DFT results

With HSE06, we obtain for Cd3Se2S in Cmc21 a calculated bandgap of 1.8 eV.
With RPBE, we obtain for the (001) facet of AuSn2 in Pbca an E_ads(H) from RPBE of 0.45 eV.
Calculations on the (100) facet of cubic perovskite SrFeO3 with r2SCAN yield a surface formation energy of 1.2 J m-2.
Calculations on the (100) surface of Mg2RhGe2 in C2/m with r2SCAN yield a surface formation energy of 1.1 J m-2.
With r²SCAN+rVV10, we obtain for VSeS in R3m an average volume per atom of 19 Å³ per atom.
With HSE06, we obtain for GdMnO3 in Pnma a calculated Eg (direct) of 1.80 eV and a calculated energy gap including spin-orbit interaction of 1.80 eV. In experiments on GdMnO3 (Pnma), the optical gap is 1.2 eV (roughly, taken as an indirect gap, at an unstated temperature, from a Tauc plot of absorption, on a sol-gel sample).
With r2SCAN, we obtain for the (112) facet of NaLa2Rh3PdGe3 in P-4m2 a surface formation energy of 0.9 J m-2.
Calculations on zircon-type YPO4 with r2SCAN yield a theoretical density of 4.25 g cm⁻³ and an E_coh per atom of 6.45 eV per atom. Experiment gives it a density of 4.307 g/cm³ (xenotime, 298 K).
Calculations on Mg5Te4S in I-4m2 with r²SCAN+rVV10 yield a formation enthalpy of -1.1 eV per atom.
Calculations on the (10-10) surface of Sc3Se in P-6m2 with RPBE yield an E_ads(N) from RPBE of -3.20 eV.
With HSE06, we obtain for Cs2TiS3 in Cmcm a calculated Eg (direct) of 2.29 eV and a calculated energy gap including spin-orbit interaction of 2.29 eV.
With r²SCAN+rVV10, we obtain for the (10-17) surface of LiNbO3-type PbZnO3 in R3c (remark: may be polar) a surface formation energy of 1.5 J m-2.